Computed values

- In5CsS8 (space group C2/m): r²SCAN volume per atom 24.4 Å³ per atom
- TaSbO5 (space group C2/c): r²SCAN volume per atom 12.2 Å³ per atom
- ordered Hg0.5Zn0.5Se (space group I-42d): r2SCAN+rVV10 volume per atom 25.4 Å³ per atom
- Li4NH (lithium nitride hydride) (space group I4_1/a): r²SCAN volume per atom 9.6 Å³ per atom; vs experiment: volume = 9.79 Å³/atom (293 K, diffraction)
- Ba3YMnS6 (space group R-3c): r2SCAN+rVV10 volume per atom 25.5 Å³ per atom
- InSr2F7 (space group P2_1/c): r²SCAN volume per atom 13.9 Å³ per atom; vs experiment: volume = 13.81 Å³/atom (diffraction)
- ScRu4B4 (space group I41/acd): r²SCAN volume per atom 11.2 Å³ per atom
- Fe2Ba3O5Br2 (space group I2_13): r2SCAN+U volume per atom 21.4 Å³ per atom; vs experiment: volume = 20.86 Å³/atom (diffraction)
- SnTi4O10 (space group P-1): r²SCAN volume per atom 10.8 Å³ per atom
- BiLaS3 (space group P2_1/m): r2SCAN+rVV10 volume per atom 26.0 Å³ per atom
- β-divanadium nitride (space group P-31m): r²SCAN volume per atom 10.3 Å³ per atom
- WScYO6 (space group P-31c): r²SCAN volume per atom 12.8 Å³ per atom
- wesselsite (strontium copper tetrasilicate): r²SCAN volume per atom 13.3 Å³ per atom; vs experiment: volume = 13.24 Å³/atom (298 K, diffraction)
- ordered MgSe0.75S0.25 (space group Pm-3m): r²SCAN volume per atom 19.8 Å³ per atom
- KCoPO4·H2O (space group Pc): r2SCAN+U volume per atom 11.0 Å³ per atom
- WPO4F (space group C2/c): r2SCAN+U volume per atom 13.5 Å³ per atom